Computed values

WC run on FeCoB2 in I-4m2 finished: net magnetization = 0.40 μB per atom
PET-OMAD-S (machine-learned potential) run on 312 MAX phase C2GeTi3 finished: cell volume per atom = 12.0 A^3/atom
DFT (PBE) run on 24R-CSi, +0.75% uniaxial deformation along [11-20] finished: CBM effective mass = 0.45 m₀; vs experiment: unstrained CSi (α, wurtzite, P63mc): electron mass = 0.6 m_e
rev-vdW-DF2 run on hexagonal CdSe2Si in No. 187, -1% uniaxial deformation along [0001] finished: cell parameter a = 4.409 Å, c-axis length = 12.44 Å, density = 4.732 g/cm^3, average nearest-neighbor distance ⟨dNN⟩ = 2.524 Å, distance from cadmium to the closest atom in its first coordination shell = 2.716 Å, maximum first-shell Cd–neighbour separation r_max = 2.764 Å
PET-OMat-S (machine-learned potential) run on rhombohedral AsO8PPb3 in No. 160, external pressure of 2 GPa finished: cell volume per atom = 14.3 A^3/atom
DFT (PBE) run on orthorhombic Co3Rh in No. 65 finished: cell parameter a = 5.170 Å, cell length b = 14.19 Å, c-axis length = 2.592 Å, density = 9.774 g/cm^3, average nearest-neighbor distance ⟨dNN⟩ = 2.493 Å, distance from rhodium to the closest atom in its first coordination shell = 2.571 Å
DFT (r2SCAN) run on orthorhombic MoO3 in No. 33, strained +0.75% in shear between [001] and [010] finished: CBM effective mass = 0.50 m₀
DFT (PBEsol) run on cubic GaMn3N in No. 221, ferromagnetic finished: electronic DOS in a window of about ±0.4 eV centered on the Fermi energy = 0.768 states/eV per atom, spin polarization near the Fermi level = -16.45 %, maximum atom-resolved spin moment = 0.986 Bohr magnetons; vs experiment: GaMn3N (cubic, Pm-3m): ordered moment = 2.34 μB (for Mn, 4.2 K)
DFT (PBEsol) run on Hf3Fe6Sn2C in P-3m1 finished: cell volume per atom = 13.3 A^3/atom
DFT (LDA) run on orthorhombic NbO4V in No. 65 (remark: doubtful: it includes the strain energy of another functional's geometry) finished: ΔEf = -2.83 eV/atom
DFT (PBE) run on cubic O3PbZr in No. 221 finished: cell volume per atom = 14.6 A^3/atom; vs experiment: O3PbZr (Pbam): volume = 14.25 Å³/atom (300 K, diffraction)
PBE+D3(BJ) run on monoclinic F8HfTi in No. 3 finished: ΔEf = -3.48 eV/atom
SCC-DFTB (tight binding) run on open-framework Si (Si24), under biaxial strain of -2.25% in the (001) plane, other dimensions fixed finished: energy relative to the unstrained structure = 16.41 meV atom⁻¹, average in-plane stress (tensile positive) = -5.559 GPa
PET-OMat-S (machine-learned potential) run on Tl2Ga2SbBi3 in Pm finished: cell volume per atom = 30.9 A^3/atom
vdW-DF-C09 run on trigonal Ga2S5Zn2 in No. 164 finished: ΔEf = -0.85 eV/atom
PBE0@PBE run on trigonal GaIn3SSe3 in No. 156 finished: calculated bandgap = 1.72 eV
HSE06@PBE run on monoclinic LaO8P3 in No. 8 finished: calculated min. direct gap = 6.996 eV
DFT (r2SCAN) run on wurtzite CdTe finished: cell volume per atom = 35.3 A^3/atom; vs experiment: CdTe (F-43m): volume = 34.01 Å³/atom (diffraction)
DFT (PBEsol) run on monoclinic O9Pb3Ti2Zr in No. 6, (001)-plane biaxial strain: +1.2% finished: cell volume per atom = 13.4 A^3/atom
PBE+U run on tetragonal O6RuSr2Ti in No. 87, (100)-plane biaxial strain: +0.5% finished: electronic DOS in a window of about ±0.2 eV centered on the Fermi energy = 0.593 states/eV per atom
DFT (LDA) run on orthorhombic C6Ta5W in No. 65, -1.5% uniaxial deformation along [001] finished: electronic DOS in a window of about ±0.4 eV centered on the Fermi energy = 0.346 states/eV per atom
DFT (PBEsol) run on tetragonal O6Sr2TaZr in No. 123 finished: electronic DOS in a window of about ±0.2 eV centered on the Fermi energy = 0.209 states/eV per atom
MACE-MPA-0 (machine-learned potential) run on cubic Ag3Nb in No. 221 finished: cell volume per atom = 18.5 A^3/atom
DFT (PBE) run on orthorhombic CMg3O in No. 67, external pressure of 8 GPa finished: cell volume per atom = 12.9 A^3/atom